DFT results

Crystal & Space group & Case & Method & Remark & Average volume per atom [Å^3/atom] & measured \\
\hline
2H-SnS$_{2}$ & - & - & PBE+D3(BJ) & - & 23 & - \\
WTeO$_{6}$ & P4mm & - & MACE-MPA-0 (machine-learned potential) & - & 14 & - \\
Mn$_{3}$GeC & Pm$\bar{3}$m & - & PBE & - & 11 & Mn3GeC (I4/mcm): volume = 11.68 Å³/atom (diffraction) \\
MgZn5Te6 & Pmm2 & - & PBE & doubtful: the cell isn't fully relaxed & 31 & - \\
Cd$_{4}$S$_{2}$TeSe & P1 & - & r2SCAN & - & 29 & - \\
ZnCd2F2Br4 & I4/mmm & - & r2SCAN & - & 30 & - \\
LaYScAlO6 & I-4 & - & PBEsol & - & 11 & - \\
In$_{3}$AlPAs$_{3}$ & R3m & - & LDA & - & 26 & - \\
Ti$_{5}$Ge$_{3}$ & P6$_{3}$/mcm & biaxial ε$_{∥}$ = -1%, (11$\bar{2}$0) plane & MACE-MPA-0 (machine-learned potential) & - & 16 & unstrained Ti5Ge3 (P63/mcm): volume = 16.06 Å³/atom (diffraction) \\
Ru$_{2}$Pt & P$\bar{6}$2m & - & TPSS & - & 14 & - \\
La2SSe2 & P-6m2 & -0.5% biaxial strain in the (10-10) plane & PBE & - & 35 & - \\
half-Heusler TiPtGe & F$\bar{4}$3m & - & PBEsol & - & 17 & - \\
ScB$_{7}$N$_{8}$ & Cm & - & GFN1-xTB (tight binding) & - & 9 & - \\
wurtzite InSb & - & - & PBEsol+D4 & - & 34 & InSb (F-43m): volume = 33.98 Å³/atom (diffraction) \\
TiMo$_{3}$Fe$_{8}$ & P3m1 & uniaxially strained by -1% along [0001] & PET-OMat-S (machine-learned potential) & - & 12 & - \\
HfSnSe$_{4}$ & C2/m & - & PET-OMat-S+D3(BJ) (machine-learned potential) & - & 25 & - \\
Ag$_{3}$GaO$_{3}$ & R32 & - & PBEsol & - & 14 & - \\
ScP$_{2}$S$_{4}$I & P4/mmm & external pressure of 4.5 GPa & PBEsol & - & 22 & - \\
TaSTe & F-43m & - & PBEsol & - & 24 & - \\
Sn2GeSiTe8 & Pmmm & - & PBE & - & 33 & - \\
HfZr$_{2}$SiO$_{8}$ & P$\bar{4}$m2 & - & PET-OMat-S (machine-learned potential) & - & 11 & - \\
tetragonal perovskite SrRuO$_{3}$ & I4/mcm & uniaxially strained by +1% along [001] & PET-OMat-S (machine-learned potential) & - & 12 & unstrained SrRuO3 (Pnma): volume = 12.08 Å³/atom (diffraction) \\
bcc Nb & - & - & LDA & - & 17 & volume = 18.07 Å³/atom (diffraction) \\
PbClBr & P4/nmm & - & PBE & - & 32 & - \\